## Mg$_{6}$InAl [P4/mmm]
PET-OMAD-S (machine-learned potential) results
bulk modulus B: 40 GPa

## La3PbN2 [I4/mmm, No. 139]
HSE06 hybrid DFT results
remark: doubtful: it includes the strain energy of another functional's geometry
formation energy from the elements: -1.18 eV/atom

## MgLa2HfO6 [R-3], on the lattice of MgLa2GeO6
r2SCAN meta-GGA results
electron band mass: 1.92 m_0

## CoPd$_{3}$In$_{2}$ [Cm], at the lattice parameters of CoCu$_{3}$In$_{2}$
GGA-PBEsol results
magnetic moment: 0.20 μB/atom

## URe2 [Fd-3m]
PET-OMat-S (machine-learned potential) results
lowest zone-centre optic mode frequency (negative when imaginary): 25.83 cm⁻¹

## W$_{3}$Ni$_{4}$ [I4/mmm]
OFR2 results
electronic density of states near the Fermi level (within about 0.2 eV): 0.931 states/eV per atom

## C2H4Se2 [Pna21]
rMS-RPBEl results
electron band mass: 2.35 m_0

## Zn$_{3}$P$_{2}$O$_{8}$ [Cmce]
HSE06 hybrid DFT results
calculated band gap E$_{g}$: 5.23 eV

## Ti$_{3}$ZrBi$_{2}$P$_{2}$ [P$\bar{6}$m2], ordered P3m1 structure with 23% unlike-atom pairs
PET-OMat-S (machine-learned potential) results
remark: doubtful: a label or description may not fit the structure that was computed
formation energy from the elements: -0.79 eV/atom

## CoPt3 [P4/nmm]
GGA-PBEsol results
average volume per atom: 14.0 A^3/atom
experimental value: CoPt3 (Pm-3m): volume = 14.06 Å³/atom (diffraction)

## TiTaGe [P4/nmm]
rSCAN results
calculated band gap E$_{g}$: 0.00 eV

## NpRh2Ge2 [I4/mmm], +4.5% uniaxial strain along [001], other dimensions held
PBEsol+SOC results
magnetic moment: 0.74 μB/atom